K2TiO3 (space group Cmcm)
functional: r2SCAN+rVV10
volume: 15.6 Å³ per atom

LiMoS₂ (space group P1̄)
functional: r2SCAN+rVV10
volume: 15.2 Å³ per atom
lab value: volume = 15.02 Å³/atom (diffraction)

yttrium monotelluride (YTe) (space group P6₃/mmc)
functional: r2SCAN+rVV10
volume: 29.3 Å³ per atom
lab value: YTe (Fm-3m): volume = 28.30 Å³/atom (diffraction)

Sm3TaO7 (space group Ama2)
functional: PBEsol
volume: 13.9 Å³ per atom

lanthanum tantalum oxynitride (LaTaON₂) (space group I2₁2₁2₁)
functional: r2SCAN
volume: 13.3 Å³ per atom

alpha-palladium chloride
functional: r2SCAN+rVV10
volume: 22.4 Å³ per atom
lab value: volume = 23.33 Å³/atom (diffraction)

LiCuO (space group I4/mmm)
functional: r2SCAN+U
volume: 11.2 Å³ per atom
lab value: volume = 11.50 Å³/atom (diffraction)

Y₂MgCdSn₂ (space group Immm), spin-paired calculation
functional: r2SCAN
volume: 25.4 Å³ per atom